DFT results

| Formula | Symmetry | Case | experiment | Method | Calculated electronic band gap [eV] |
|---|---|---|---|---|---|
| CaMg<sub>2</sub>Bi<sub>2</sub> | P-3m1, no. 164 | under 0.5 GPa pressure | - | r2SCAN | 1.10 |
| Ca<sub>2</sub>AuSb | Fm-3m, no. 225 | constrained to the Ca<sub>2</sub>AuBi lattice | - | HSE06 | 0.34 |
| Pt<sub>2</sub>Cl<sub>5</sub>F<sub>3</sub> | Cm, no. 8 | - | - | PBE0 | 2.70 |
| Ga<sub>3</sub>Al<sub>2</sub>N<sub>4</sub>P | Cm, no. 8 | (010) in-plane biaxial strain of -1% | - | HISS | 2.13 |
| Nb<sub>2</sub>Pd | I4/mcm, no. 140 | (001) in-plane biaxial strain of -2.4% | - | optB86b-vdW | 0.00 |
| TiSO | P2<sub>1</sub>2<sub>1</sub>2, no. 18 | - | - | HSE06 | 1.22 |
| BaGeAs<sub>2</sub>O<sub>8</sub> | C2/m, no. 12 | (001) in-plane biaxial strain of -2% | - | HSE12s | 5.70 |
| tetragonal GeO<sub>2</sub> | - | - | band gap 4.68 eV (rutile, 10 K, optical absorption) | HSE06 | 3.69 |
| Ba<sub>2</sub>LuPO<sub>6</sub> | Fm-3m, no. 225 | (001) in-plane biaxial strain of -0.8% | - | HSE06 | 6.27 |
| Sb<sub>2</sub>O<sub>5</sub> | C2/c, no. 15 | - | Sb2O5 (phase not stated): band gap 3.0 eV (anodic passive film on the metal) | r2SCAN0 | 3.82 |
| Cu4PtAl5 | P4/mmm | on the lattice of Ir4PtAl5 | - | rSCAN | 0.00 |
| Pt<sub>2</sub>Au | P-3m1, no. 164 | - | - | HSE06 | 0.00 |
| ordered Si<sub>0.25</sub>Ge<sub>0.75</sub>SSe | P1, no. 1 | - | - | HSE06 | 3.08 |
| CaMg2CdO4 | Cmmm | +3% biaxial strain in the (001) plane | - | DD-RSH-CAM | 4.93 |
| SnSe<sub>2</sub>O<sub>6</sub> | P2<sub>1</sub>/c, no. 14 | (100) in-plane biaxial strain of +2.4% | - | r2SCANh | 4.76 |
| SrPd<sub>2</sub>In | P6<sub>3</sub>/mmc, no. 194 | uniaxial [11-20] strain of -1% | - | HSE06 | 0.00 |